Task: estimate the r²SCAN+rVV10 result for the (131) surface of Tb3Sb2Te [C2/c].
Answer: work function 3.4 eV

Task: estimate the PBEsol result for the (10-11) hexagonal Ir2Mg surface [P63/mmc, #194].
Answer: work function 4.5 eV

As measured, Y5Si3 (P63/mcm) has a work function of 3.5 eV.
Task: estimate the r²SCAN result for the (11-22) surface of Y5Si3 [P63/mcm].
Answer: work function 3.2 eV

Q: What does r²SCAN give for the (10-10) hexagonal GaPaZn surface [P63/mmc, #194]?
A: The work function is 4.4 eV.

Task: estimate the r²SCAN result for the (110) orthorhombic AlFe2Sc6 surface [Immm, #71].
Answer: work function 3.5 eV

Q: What does r²SCAN give for the (010) surface of La2Cu4Zn5 [Fmmm]?
A: The work function is 2.8 eV.

Q: What does r²SCAN give for the (010) monoclinic Mo8NbW2 surface [C2/m, #12]?
A: The work function is 4.5 eV.

Q: What does r²SCAN give for the (11-20) rhombohedral Co4Fe3Ga surface [R-3m, #166]?
A: The work function is 4.8 eV.

Task: estimate the r²SCAN result for the (101) orthorhombic Ge5Ni3Sr2 surface [Ibam, #72] (NSP calculation).
Answer: work function 3.5 eV

Task: estimate the r²SCAN result for the (131) orthorhombic B6Ta4Ti surface [Cmmm, #65].
Answer: work function 4.4 eV

Q: What does r²SCAN give for the (010) orthorhombic FeMgMn surface [Amm2, #38]?
A: The work function is 3.6 eV.

Q: What does r²SCAN give for the (310) cubic CsHg3Pt surface [Pm-3m, #221]?
A: The work function is 3.2 eV.